Simulation summary

Crystal	Symmetry	Case	Functional	Remark	Result	lab value
AgNbS3	P21/m, no. 11	-	r²SCAN+D3(BJ)	-	average Ag-site bond length (2 nearest neighbors) 2.472 angstrom	-
BaCa2GaO4F	I4/mcm, no. 140	-	HSE06	-	theoretical energy gap 5.9 eV	-
SnTe	Pm-3m	at 4 GPa	HSE06	-	theoretical energy gap 0.0 eV	SnTe (Fm-3m) at ambient pressure: band gap 0.3 eV (0 K)
UCu2Si2	P4/nmm	+3% biaxial strain in the (100) plane	r²SCAN	-	density of states within about 0.2 eV of the Fermi energy 0.694 states/eV per atom; DOS spin polarization near EF 54.87 %; maximum atom-resolved spin moment 2.368 μB	unstrained UCu2Si2 (I4/mmm): ordered moment 2 μB (for U, neutron powder diffraction)
W2CoIrSi2	R-3m, no. 166	-	HSE06	-	theoretical energy gap 0.0 eV	-
ScPt7	Fm-3m, no. 225	-	r²SCAN	doubtful	density of states within about 0.2 eV of the Fermi energy 0.951 states/eV per atom	-
GeTeF6	R-3, no. 148	-	PBEsol	-	direction-averaged hole mass mh (harmonic mean) 0.158 m0; isotropic shear modulus μ (Hill approximation) 19.67 GPa; Hill Young's modulus EH 53.04 GPa; C11 85.33 GPa; C12 36.05 GPa	-
HfSnMo2O10	P-1, no. 2	-	HSE06	-	cell volume per atom 17 Å^3/atom	-
C7H3ClN2O2	P-1	at 4.5 GPa	HSE06+D3(BJ)	-	me* 3.45 m0	-
Sr4Ca2SnGeSe8	C2/m, no. 12	shear strain of +1.2% between the [001] and [010] directions	HSE06	-	theoretical lowest direct band-gap energy E_dir 2.334 eV	-
SrAg2SnSe4	I-42m	-	SCAN	-	density of states within about 0.2 eV of the Fermi energy 0.024 states/eV per atom	-
Pb3In2Zn2P4	P-3m1, no. 164	-	OFR2	doubtful: it includes the strain energy of another functional's geometry	ΔHf -0.1 eV/atom	-
Y4O3	R-3m	at 4 GPa	r²SCAN	-	lattice parameter a 3.422 angstrom; lattice parameter c 33.45 angstrom; density ρ 5.928 g/cc; average distance from each atom to its closest neighbor 2.370 angstrom; average O-site bond length (6 nearest neighbors) 2.404 angstrom	-
Ti5MoCo4	P4/mmm, no. 123	+0.75% isotropic strain within the (001) plane	OFR2	-	density of states within about 0.2 eV of the Fermi energy 1.014 states/eV per atom	-
C4H11NO2Te	Pmn21, no. 31	pressurized to 6 GPa	rVV10	without LO-TO splitting	top zone-centre optical mode 3279 cm⁻¹	-
Hf2TiSiO8	P2/m, no. 10	-	HSE06	-	theoretical energy gap 3.7 eV	-